Calculations on a (100)-oriented tetragonal strontium titanate surface (8.3 Å thick film) with DFT (PBE) yield an E_surf of 0.95 J/m^2. Calculations on 3C-silicon carbide [F-43m, No. 216] with DFT (PBEsol) yield a V/N of 10.3 Å³ per atom. In the lab, SiC (F-43m) shows a volume of 10.35 Å³/atom (diffraction). Calculations on the (100) surface of GaAl4P5 [I-4] (8.6 Å film) with DFT (PBEsol) yield an E_surf of 1.51 J/m^2. Calculations on B2 AuMg [Pm-3m, No. 221] with DFT (LDA) yield a V/N of 16.9 Å³ per atom. Experiment gives AuMg (Pm-3m) a volume of 17.31 Å³/atom (diffraction). Calculations on trigonal N3Ti2Zr [P-3m1, No. 164] with DFT (PBE) yield a DOS near E_F (about ±0.4 eV) of 0.392 states/eV per atom. Calculations on a Cd dopant on a Ga site (site 3 of 4) in monoclinic As2Ga3P [Cm, No. 8] (doped with 5.56% cadmium) with DFT (r2SCAN) yield a lattice constant a of 6.892 Å, a lattice constant b of 11.85 Å, a cell length c of 6.906 Å, an average distance from the impurity site to the 4 nearest atoms of 2.558 Å and a lattice volume change on a per-atom basis of 1.142 %. Calculations on a (11-20)-oriented rhombohedral AlInSb2 surface [R3m, No. 160] (6.7 Å thick film) with PET-OMat-S (machine-learned potential) yield an E_surf of 0.43 J/m^2. With PET-OMat-S (machine-learned potential), we obtain for orthorhombic Al4TaTi [Amm2, No. 38] a formation energy per atom of -0.34 eV/atom. With DFT (r2SCAN), we obtain for monoclinic HfO8Ti2V [Pm, No. 6] a maximum atom-resolved spin moment of 0.783 Bohr magnetons. With HSE03, we obtain for a sheet of Ge4SSe3 a theoretical largest energy gap near the Fermi level of 1.316 eV and a theoretical occupied-unoccupied gap of 1.316 eV. With AM05, we obtain for monoclinic Be24HfMn [C2/m, No. 12] a DOS near E_F (about ±0.4 eV) of 0.214 states/eV per atom, a spin polarization near the Fermi level of -2.31 % and a maximum atom-resolved spin moment of 2.330 Bohr magnetons. Calculations on a (001)-oriented face-centered cubic gold surface (10.3 Å thick film) with rSCAN (remark: doubtful: it includes the strain energy of another functional's geometry) yield an E_surf of 1.03 J/m^2. In the lab, Au (fcc, Fm-3m) shows a mean surface energy of 1.4 J/m² (solid surface tension). With DFT (PBE), we obtain for the (11-20) surface of VSiC2 [R3m] (9.3 Å film) a DOS near E_F (about ±0.2 eV) of 0.437 states/eV per atom. With DFT (PBE), we obtain for a (100)-oriented orthorhombic NiPdSi2 surface [Pmn21, No. 31] (6.8 Å thick film) (remark: doubtful) a DOS near E_F (about ±0.2 eV) of 0.440 states/eV per atom. Calculations on the (110) surface of thortveitite-type Mg2As2O7 [C2/m] (5.2 Å film) with hybrid DFT (HSE06) yield a CBM depth below vacuum of 4.04 eV. With AM05, we obtain for orthorhombic Al3As2Sb [Imm2, No. 44] a V/N of 25.2 Å³ per atom.